DFT results

VWNb<sub>2</sub>O<sub>8</sub> (Cmm2), (010) face, 6.8 Å film / DFT (r2SCAN) (remark: not the ground state) / net spin moment: 0.25 μB/atom
In (Cmce), (001) surface, 7.6 Å film / DFT-PBEsol (remark: doubtful) / density of states within about 0.2 eV of the Fermi energy: 0.443 states/eV per atom
Mo3InTe3 (P63/m), (0001) surface, 6.9 Å film / PET-OMAD-S (machine-learned potential) / surface energy: 0.90 J/m2
α-PbO2-type SiO<sub>2</sub> / rSCAN (remark: doubtful: it includes the strain energy of another functional's geometry) / formation energy from the elements: -2.77 eV/atom [experimental value: SiO2 (α-quartz): formation enthalpy = -910.7 kJ/mol (298 K, assessed for consistency with phase equilibria)]
Cd<sub>3</sub>S<sub>2</sub>Se (Imm2), (010) face, 12.6 Å film / DFT (r2SCAN) / electron affinity: 4.35 eV
Ni, (10-10)-oriented film, about 9 Å thick, with Au for the outermost Ni / revPBE / E<sub>vac</sub> − E<sub>F</sub>: 5.06 eV
InGaN2 (P3m1), (11-20) surface, 10.1 Å film / PBE+D4 (remark: doubtful: it includes the strain energy of another functional's geometry) / surface energy: 1.58 J/m2
Al<sub>6</sub>GaAs<sub>7</sub> (Cm), neutral point defect V<sub>As</sub> (site 3 of 7), 42-atom cell, from the pure elements / PBE+D4 (remark: doubtful: it includes the strain energy of another functional's geometry) / formation energy: 3.50 eV
CuRuTi<sub>2</sub> (P4/mmm), (110) face, 4.3 Å film / DFT-PBEsol / density of states within about 0.2 eV of the Fermi energy: 1.058 states/eV per atom
NaBH<sub>4</sub> (P4<sub>2</sub>/nmc), (001) face, 8.7 Å film / DFT-PBEsol / electron affinity: 0.93 eV
PtTiSi<sub>2</sub> (P2<sub>1</sub>/m), (010) face, 7.4 Å film / PET-OMAD-S (machine-learned potential) / surface energy: 1.83 J/m2
ordered Cd<sub>0.2</sub>Hg<sub>0.8</sub>Te (Cm), point defect Sb<sub>Te</sub> (site 4 of 5), 1 in 15 / DFT-PBEsol / calculated E<sub>gap</sub> (HOMO-LUMO): 0.000 eV
CoNiSi2 (P21) / DFT-PBEsol / density of states within about 0.2 eV of the Fermi energy: 0.402 states/eV per atom
rhombohedral CrCl3 (R-3) / rev-vdW-DF2 / largest local magnetic moment (spin contribution): 2.842 μ_B [experimental value: ordered moment = 2.86 μB (single crystal, for Cr, 5.5 K, single-crystal neutron diffraction)]
Si<sub>3</sub>CGe<sub>2</sub> (I-4m2), (100) face, 3.6 Å film / DFT-PBEsol (remark: doubtful: the gap is so narrow that the bands may be crossed or inverted) / calculated VBM–CBM gap: 0.03 eV
Al<sub>2</sub>InP<sub>3</sub> (P3m1), two-dimensional (2D) nanosheet, 2 layers / DFT (r2SCAN) / calculated VBM–CBM gap: 0.00 eV
Sn<sub>3</sub>Se<sub>2</sub>Te (Immm), neutral point defect Se<sub>Te</sub>, 30-atom cell / DFT (r2SCAN) / average outward movement of the atoms coordinating the defect site: -0.092 Å / maximum host-atom displacement: 0.133 Å
Al<sub>2</sub>Se<sub>3</sub> (Cc), point defect As<sub>Se</sub> (site 1 of 3), 1 in 18 / PBE+D3(BJ) / total magnetization of the cell: 1 μ_B / largest local magnetic moment (spin contribution): 0.805 μ_B
ordered Mg<sub>0.75</sub>Cd<sub>0.25</sub> (P6<sub>3</sub>/mmc) / DFT (LDA) / volume: 20.9 Å3/atom
TiGeO4 (Pmn21), (100) surface, 4.4 Å film / LDA+U / valence band maximum below the vacuum level: 6.64 eV
ReSTe (F-43m), (110) surface, 8.8 Å film / WC / E<sub>vac</sub> − E<sub>F</sub>: 4.80 eV
ZrO<sub>2</sub> (P4<sub>2</sub>/nmc), (100) face, 5.4 Å film / DFT-PBE / surface energy: 1.57 J/m2 [experimental value: ZrO2 (tetragonal, P42/nmc): mean surface energy = 0.9 J/m² (powder, nanostructure, surface enthalpy, nanocrystalline, area from XRD crystallite size, oxide melt solution calorimetry)]
Sr<sub>4</sub>As<sub>2</sub>O (I4/mmm) / PBE+D4 / calculated VBM–CBM gap: 1.27 eV
CrWO<sub>6</sub> (Pmm2) / LDA+U (remark: doubtful) / calculated VBM–CBM gap: 0.00 eV